DFT results

Task: estimate the HSE06 result for Ge20Si3 [Pm-3n].
Answer: computed band gap 1.77 eV

Task: estimate the r²SCAN result for MnFeCo<sub>4</sub>AlSi [P4/mmm].
Answer: maximum local magnetic moment 3.07 Bohr magnetons, μ_0M_s 1.31 T, abs((N_↑ − N_↓)/(N_↑ + N_↓)) at E<sub>F</sub> 99 % and ferromagnetic stabilization energy relative to the lowest competing magnetic order 108 meV per magnetic atom

Task: estimate the r²SCAN+rVV10 result for NdBi<sub>15</sub>SbOSe<sub>10</sub> [Pm].
Answer: mass density 8.14 g/cc, formation energy ΔE<sub>cp</sub> relative to the most competing phases 79 meV per atom and DOS at the Fermi level 0.13 per eV per atom

Task: estimate the r²SCAN+D4, harmonic result for Sb2SeS2 [R-3m].
Answer: lowest zone-center optical phonon frequency from r2SCAN (imaginary modes shown as negative) 53 cm-1, highest Γ-point phonon frequency without LO-TO splitting (r2SCAN) 281 cm-1, lowest r2SCAN vibrational frequency among modes that double the unit cell (negative for an imaginary mode) -48 cm-1, frequency of the leading phonon instability in r²SCAN (negative, 0 if no mode is unstable) -48 cm-1 and upper limit of the r2SCAN phonon spectrum 281 cm-1

Task: estimate the r²SCAN result for AuHf15O32 [P1].
Answer: average volume per atom 11.6 Å³/atom

Q: What does HSE06 give for niobium osmium antimonide (NbOsSb) [P-62m]?
A: The computed band gap is 0.00 eV.

Q: What does r²SCAN+rVV10 give for thallium cadmium chloride (TlCdCl<sub>3</sub>) [Pnma]?
A: The average volume per atom is 26.5 Å³/atom.
Experimentally, it has a volume of 26.44 Å³/atom (diffraction).

Q: What does r²SCAN give for Be4Nb4N7 [P63/m]?
A: The average volume per atom is 9.2 Å³/atom.

Task: estimate the HSE06 result for tantalum rhenium oxide (TaReO<sub>6</sub>) [P2<sub>1</sub>].
Answer: computed smallest direct gap 2.49 eV

Q: What does r²SCAN+D4 give for TiSiTe [P4/ncc]?
A: The formation energy per atom is -0.68 eV atom⁻¹.

Task: estimate the HSE06 result for Sr<sub>2</sub>InO<sub>3</sub>Cl [P-42<sub>1</sub>m].
Answer: computed band gap 3.66 eV

Task: estimate the r²SCAN result for a (101) slab of Pt<sub>4</sub>Cu intermetallic [I4/m].
Answer: surface energy γ 1.98 J/m²

Q: What does r²SCAN+U give for barium manganese uranium oxide (Ba<sub>2</sub>MnUO<sub>6</sub>) [I4/m]?
A: The magnetic moment per atom is 0.50 Bohr magnetons per atom.

Q: What does r²SCAN give for Na<sub>9</sub>W<sub>3</sub>SbS<sub>16</sub> [P-4]?
A: The magnetic moment per atom is 0.00 Bohr magnetons per atom.

Task: estimate the r²SCAN+rVV10 result for bismuth molybdenum oxide (Bi<sub>6</sub>Mo<sub>2</sub>O<sub>15</sub>) [P1].
Answer: magnetic moment per atom 0.00 Bohr magnetons per atom

Task: estimate the r²SCAN result for tantalum tungsten carbide (Ta<sub>2</sub>WC<sub>3</sub>) [R-3m].
Answer: formation energy per atom -0.36 eV atom⁻¹

Task: estimate the r²SCAN result for calcium iridium carbide (CaIr<sub>2</sub>C) [P4/mmm].
Answer: formation energy per atom -0.23 eV atom⁻¹

Q: What does the study of doping limits (r²SCAN+rVV10, against HSE06's band edges) give for rock-salt TlCl [Fm-3m]?
A: The p-type pinning level E<sub>pin</sub> − E<sub>VBM</sub> is 0.03 eV.

Task: estimate the HSE06 result for Zn<sub>3</sub>PCl<sub>2</sub>F [Pm].
Answer: computed band gap 2.12 eV

Q: What does r²SCAN+rVV10 give for SnS2 [R-3m]?
A: The hydrogenic donor binding energy is 96.9 meV, the effective donor Bohr radius a<sub>D</sub> is 6.3 angstrom and the effective static dielectric constant seen by a point charge is 12.0.

Q: What does r²SCAN+U give for a (001) slab of titanium tin niobium oxide (Ti<sub>3</sub>SnNb<sub>2</sub>O<sub>13</sub>) [P2/m] (on: cation)?
A: The adsorption energy E<sub>ads</sub> of H<sub>2</sub>O on a surface metal or metalloid cation is -0.69 eV and the E<sub>ads</sub>(H<sub>2</sub>O) − E<sub>ads</sub>(NH<sub>3</sub>) on a metal or metalloid ion is 0.30 eV.

Task: estimate the r²SCAN result for Sr<sub>3</sub>Pt<sub>2</sub> intermetallic [R-3].
Answer: formation energy per atom -0.81 eV atom⁻¹

Task: estimate the HSE06 result for Rb<sub>2</sub>HfO<sub>2</sub>(O<sub>2</sub>) [C2/c].
Answer: computed band gap 5.41 eV

Q: What does r²SCAN give for Rb<sub>3</sub>Ba<sub>5</sub>TiNb<sub>3</sub>O<sub>15</sub>(O<sub>2</sub>) [P1]?
A: The magnetic moment per atom is 0.00 Bohr magnetons per atom.